Simulation summary

[DFT (PBEsol)] kotulskite (PdTe) (space group P63/mmc), +0.75% biaxial strain in the (0001) plane: resistivity from phonons at 300 K (in the basal plane) = 24.73 μΩ cm, resistivity from phonons at 300 K (along c) = 17.07 μΩ cm, electron-phonon coupling constant λ = 0.650, electrons' mean free path at 300 K = 5.517 nm [experiment: unstrained PdTe (NiAs-type hexagonal, P63/mmc): resistivity 61.7 μΩ cm (single crystal, 300 K, four-probe resistivity); unstrained PdTe (P63/mmc): electron–phonon coupling constant 0.7 (polycrystal, by McMillan's formula, McMillan formula from Tc and a Debye temperature of 200 K)]
[r2SCAN meta-GGA] B2 YZn (space group Pm-3m), +2% biaxial strain in the (001) plane, other dimensions held: resistivity from phonons at 300 K (in the basal plane) = 36.71 μΩ cm, resistivity from phonons at 300 K (along c) = 42.93 μΩ cm, electron-phonon coupling constant λ = 0.533, electrons' mean free path at 300 K = 3.242 nm [experiment: unstrained YZn (β' (ordered beta-brass type), Pm-3m): resistivity 30 μΩ cm (single crystal, 298 K, approximate value)]
[DFT (PBEsol)] Ti2CIn (space group P63/mmc): resistivity from phonons at 300 K (in the basal plane) = 8.608 μΩ cm, resistivity from phonons at 300 K (along c) = 40.09 μΩ cm, electron-phonon coupling constant λ = 0.128, electrons' mean free path at 300 K = 18.65 nm [experiment: resistivity 20 μΩ cm (300 K), resistivity 20 μΩ cm (polycrystal, 295 K)]
[DFT (PBEsol)] ordered Ta0.5Nb0.5P (space group P-6m2) (remark: doubtful): resistivity from phonons at 300 K (in the basal plane) = 27.08 μΩ cm, resistivity from phonons at 300 K (along c) = 12.47 μΩ cm, electron-phonon coupling constant λ = 0.080, electrons' mean free path at 300 K = 25.76 nm
[DFT (PBEsol)] B2 RuAl (space group Pm-3m), -1.5% biaxial strain in the (111) plane: resistivity from phonons at 300 K (in the basal plane) = 6.311 μΩ cm, resistivity from phonons at 300 K (along c) = 6.572 μΩ cm, electron-phonon coupling constant λ = 0.363, electrons' mean free path at 300 K = 9.149 nm [experiment: unstrained RuAl (Pm-3m): resistivity 14.3 μΩ cm (polycrystal, 300 K, van der Pauw)]
[r2SCAN meta-GGA] fluorite-type H2La (space group Fm-3m), -1.5% biaxial strain in the (001) plane, other dimensions held: resistivity from phonons at 300 K (in the basal plane) = 19.79 μΩ cm, resistivity from phonons at 300 K (along c) = 20.78 μΩ cm, electron-phonon coupling constant λ = 0.252, electrons' mean free path at 300 K = 8.553 nm [experiment: unstrained H2La (Fm-3m): resistivity 30 μΩ cm (295 K)]
[r2SCAN meta-GGA] intermetallic Li3In2 (space group R-3m): resistivity from phonons at 300 K (in the basal plane) = 10.51 μΩ cm, resistivity from phonons at 300 K (along c) = 16.17 μΩ cm, electron-phonon coupling constant λ = 0.326, electrons' mean free path at 300 K = 14.75 nm
[DFT (PBEsol)] sodium aluminum silicide (NaAlSi) (space group P4/nmm), +2% biaxial strain in the (001) plane, other dimensions held (remark: doubtful): resistivity from phonons at 300 K (in the basal plane) = 62.16 μΩ cm, resistivity from phonons at 300 K (along c) = 1802 μΩ cm, electron-phonon coupling constant λ = 0.334, electrons' mean free path at 300 K = 6.463 nm [experiment: unstrained NaAlSi (tetragonal anti-PbFCl type, P4/nmm): resistivity 1660 μΩ cm (in the basal plane, 300 K, electrical transport), resistivity 19700 μΩ cm (along c, 300 K, electrical transport)]
[r2SCAN meta-GGA] beta-AlLi (space group Fd-3m), +1% biaxial strain in the (001) plane: resistivity from phonons at 300 K (in the basal plane) = 34.05 μΩ cm, resistivity from phonons at 300 K (along c) = 44.21 μΩ cm, electron-phonon coupling constant λ = 0.223, electrons' mean free path at 300 K = 15.78 nm [experiment: unstrained AlLi (Fd-3m): resistivity 27 μΩ cm (295 K), resistivity 21 μΩ cm (295 K)]
[r2SCAN meta-GGA] tantalum titanium carbide (TaTiC2) (space group P-4m2): resistivity from phonons at 300 K (in the basal plane) = 14.50 μΩ cm, resistivity from phonons at 300 K (along c) = 14.72 μΩ cm, electron-phonon coupling constant λ = 0.349, electrons' mean free path at 300 K = 9.599 nm
[r2SCAN meta-GGA] face-centered cubic Pt, -3% biaxial strain in the (001) plane: resistivity from phonons at 300 K (in the basal plane) = 10.17 μΩ cm, resistivity from phonons at 300 K (along c) = 9.806 μΩ cm, electron-phonon coupling constant λ = 0.739, electrons' mean free path at 300 K = 5.096 nm [experiment: unstrained Pt (Fm-3m): resistivity 10.7 μΩ cm (printed as conductivity), electron–phonon coupling constant 0.6 (empirical, from tunnelling, Tc and specific heat); unstrained Pt (fcc, Fm-3m): resistivity 9.8 μΩ cm (273 K)]
[DFT (PBEsol)] intermetallic MoZn3 (space group P63/mmc): resistivity from phonons at 300 K (in the basal plane) = 27.92 μΩ cm, resistivity from phonons at 300 K (along c) = 9.683 μΩ cm, electron-phonon coupling constant λ = 0.083, electrons' mean free path at 300 K = 24.81 nm
[DFT (PBEsol)] 4H-Ag (space group P63/mmc), -1.5% biaxial strain in the (0001) plane: resistivity from phonons at 300 K (in the basal plane) = 1.662 μΩ cm, resistivity from phonons at 300 K (along c) = 1.755 μΩ cm, electron-phonon coupling constant λ = 0.124, electrons' mean free path at 300 K = 51.34 nm [experiment: unstrained Ag (Fm-3m): resistivity 1.59 μΩ cm (bulk), electron–phonon coupling constant 0.11 (tunnelling); unstrained Ag (cubic, Fm-3m): resistivity 1.59 μΩ cm (293 K)]
[DFT (PBEsol)] titanium niobium carbide (TiNbC2) (space group P4/nmm), 2 + 2 superlattice: resistivity from phonons at 300 K (in the basal plane) = 17.64 μΩ cm, resistivity from phonons at 300 K (along c) = 26.04 μΩ cm, electron-phonon coupling constant λ = 0.513, electrons' mean free path at 300 K = 6.201 nm
[DFT (PBEsol)] B2 RuZr, +1.5% biaxial strain in the (001) plane: resistivity from phonons at 300 K (in the basal plane) = 7.145 μΩ cm, resistivity from phonons at 300 K (along c) = 6.821 μΩ cm, electron-phonon coupling constant λ = 0.176, electrons' mean free path at 300 K = 29.95 nm
[DFT (PBEsol)] sodium palladium hydride (Na2PdH2) (space group I4/mmm): resistivity from phonons at 300 K (in the basal plane) = 12.54 μΩ cm, resistivity from phonons at 300 K (along c) = 208.7 μΩ cm, electron-phonon coupling constant λ = 0.136, electrons' mean free path at 300 K = 31.07 nm
[DFT (PBEsol)] rock-salt SeY (space group Fm-3m), +2% biaxial strain in the (001) plane (remark: doubtful): resistivity from phonons at 300 K (in the basal plane) = 47.34 μΩ cm, resistivity from phonons at 300 K (along c) = 32.59 μΩ cm, electron-phonon coupling constant λ = 1.047, electrons' mean free path at 300 K = 2.804 nm
[DFT (PBEsol)] hexagonal NiTe: resistivity from phonons at 300 K (in the basal plane) = 18.06 μΩ cm, resistivity from phonons at 300 K (along c) = 13.43 μΩ cm, electron-phonon coupling constant λ = 0.484, electrons' mean free path at 300 K = 6.067 nm
[DFT (PBEsol)] SrCuP (space group P63/mmc) (remark: doubtful): resistivity from phonons at 300 K (in the basal plane) = 56.49 μΩ cm, resistivity from phonons at 300 K (along c) = 263.4 μΩ cm, electron-phonon coupling constant λ = 0.141, electrons' mean free path at 300 K = 12.38 nm
[DFT (PBEsol)] intermetallic LaCu2 (space group P6/mmm), +1.6% uniaxial strain along [0001]: resistivity from phonons at 300 K (in the basal plane) = 14.94 μΩ cm, resistivity from phonons at 300 K (along c) = 26.26 μΩ cm, electron-phonon coupling constant λ = 0.407, electrons' mean free path at 300 K = 6.704 nm
[DFT (PBEsol)] D019 MoRh3 (space group P63/mmc): resistivity from phonons at 300 K (in the basal plane) = 17.68 μΩ cm, resistivity from phonons at 300 K (along c) = 17.35 μΩ cm, electron-phonon coupling constant λ = 0.417, electrons' mean free path at 300 K = 6.902 nm
[r2SCAN meta-GGA] CHfNZr (space group P3m1), on the lattice of HfNbCN: resistivity from phonons at 300 K (in the basal plane) = 27.56 μΩ cm, resistivity from phonons at 300 K (along c) = 14.18 μΩ cm, electron-phonon coupling constant λ = 0.466, electrons' mean free path at 300 K = 7.263 nm
[DFT (PBEsol)] ordered GaP0.5As0.5 (space group R-3m), on the lattice of Al2PAs: resistivity from phonons at 300 K (in the basal plane) = 19.60 μΩ cm, resistivity from phonons at 300 K (along c) = 19.09 μΩ cm, electron-phonon coupling constant λ = 1.036, electrons' mean free path at 300 K = 4.499 nm
[DFT (PBEsol)] yttrium boride (YB2) (space group P6/mmm), on the lattice of ScB2: resistivity from phonons at 300 K (in the basal plane) = 15.10 μΩ cm, resistivity from phonons at 300 K (along c) = 19.48 μΩ cm, electron-phonon coupling constant λ = 0.690, electrons' mean free path at 300 K = 6.329 nm [experiment: unstrained YB2 (AlB2 type, P6/mmm): resistivity 39 μΩ cm (single crystal, in the basal plane); unstrained YB2 (phase not stated): resistivity 39 μΩ cm (298 K, probably sintered sample)]
[DFT (PBEsol)] delta′-NNb, +2.4% biaxial strain in the (0001) plane: resistivity from phonons at 300 K (in the basal plane) = 17.18 μΩ cm, resistivity from phonons at 300 K (along c) = 14.14 μΩ cm, electron-phonon coupling constant λ = 0.235, electrons' mean free path at 300 K = 12.25 nm [experiment: unstrained NNb (Fm-3m): electron–phonon coupling constant 0.906 (by McMillan's formula); unstrained NNb (fcc, Fm-3m): resistivity 78 μΩ cm; unstrained NNb (phase not stated): resistivity 58 μΩ cm]
[DFT (PBEsol)] intermetallic RhAl (space group P3m1): resistivity from phonons at 300 K (in the basal plane) = 8.904 μΩ cm, resistivity from phonons at 300 K (along c) = 29.33 μΩ cm, electron-phonon coupling constant λ = 0.363, electrons' mean free path at 300 K = 7.460 nm
[DFT (PBEsol)] intermetallic RhAgCu2 (space group P4/mmm), on the lattice of NiAgCu2 (remark: doubtful: the k-mesh, or the interpolation on it, may be too coarse): resistivity from phonons at 300 K (in the basal plane) = 7.838 μΩ cm, resistivity from phonons at 300 K (along c) = 9.938 μΩ cm, electron-phonon coupling constant λ = 0.326, electrons' mean free path at 300 K = 12.02 nm
[DFT (PBEsol)] AlB2-type B2Ti: resistivity from phonons at 300 K (in the basal plane) = 5.989 μΩ cm, resistivity from phonons at 300 K (along c) = 7.553 μΩ cm, electron-phonon coupling constant λ = 0.113, electrons' mean free path at 300 K = 41.32 nm [experiment: resistivity 9 μΩ cm (298 K, probably sintered sample), resistivity 6.5 μΩ cm (single crystal, along c, 293 K)]
[r2SCAN meta-GGA] hexagonal ReB2 (space group P63/mmc), +0.5% uniaxial strain along [0001]: resistivity from phonons at 300 K (in the basal plane) = 12.92 μΩ cm, resistivity from phonons at 300 K (along c) = 3.050 μΩ cm, electron-phonon coupling constant λ = 0.234, electrons' mean free path at 300 K = 17.24 nm
[r2SCAN meta-GGA] AlCTi2 MAX phase (space group P63/mmc): resistivity from phonons at 300 K (in the basal plane) = 8.394 μΩ cm, resistivity from phonons at 300 K (along c) = 32.36 μΩ cm, electron-phonon coupling constant λ = 0.162, electrons' mean free path at 300 K = 15.68 nm [experiment: resistivity 36 μΩ cm (211 MAX phase, 300 K), resistivity 36 μΩ cm (295 K)]
[DFT (PBEsol)] breithauptite (NiSb) (space group P63/mmc): resistivity from phonons at 300 K (in the basal plane) = 8.203 μΩ cm, resistivity from phonons at 300 K (along c) = 10.54 μΩ cm, electron-phonon coupling constant λ = 0.293, electrons' mean free path at 300 K = 11.89 nm
[DFT (PBEsol)] hafnium germanide (Hf2Ge) (space group I4/mcm), +0.75% biaxial strain in the (001) plane: resistivity from phonons at 300 K (in the basal plane) = 37.84 μΩ cm, resistivity from phonons at 300 K (along c) = 13.97 μΩ cm, electron-phonon coupling constant λ = 0.287, electrons' mean free path at 300 K = 8.799 nm [experiment: unstrained Hf2Ge (I4/mcm): resistivity 40 μΩ cm (polycrystal, 293 K, four-probe)]